DFT results

When the (110) face of L12 Ni3Cu is calculated with r²SCAN, the E_surf is 2.33 J m⁻².
We ran r²SCAN on Zr30RuSn18Si5 in R-3m and found that its theoretical density is 7.38 g/cm3, its E_hull (compound itself excluded from the hull) is 6 meV atom⁻¹, its cohesive energy E_c is 5.55 eV/atom and its D(E_F) is 0.54 per eV per atom.
When a neutral Ca vacancy in Ca2Ag3Zn in Cm is calculated with r²SCAN, the M_tot(with vacancy) − M_tot(pristine) is 0.00 Bohr magnetons.
We ran NEVPT2 on β-InGaO3 and found that its energy of the ⁴T2 crystal-field band of trivalent chromium is 1.93 eV and its Cr³⁺ ⁴T1(F) band energy is 2.94 eV.
When Bi2OSe2 in P4/nmm (carriers: holes) is calculated with HSE06 with spin-orbit coupling where it matters, at 300 K, the density of states effective mass of holes calculated with the HSE06 hybrid functional is 0.99 m₀.
We ran r2SCAN+rVV10 on the (100) face of Sc5Ga3 in I4/mcm and found that its E_surf is 1.62 J m⁻².
We ran r²SCAN on orthorhombic NiGe in Pnma and found that its theoretical density is 8.21 g/cm3, its E_hull (compound itself excluded from the hull) is -38 meV atom⁻¹, its cohesive energy E_c is 4.53 eV/atom and its D(E_F) is 0.28 per eV per atom.
We ran HSE on copper gallium oxide (CuGaO2) in Pna2_1 and found that its theoretical smallest valence-to-conduction band separation at the same k-point is 1.74 eV and its bandgap calculated with spin–orbit coupling (SOC) is 1.53 eV. When it is measured, the band gap is 1.47 eV (powder, diffuse reflectance absorption edge).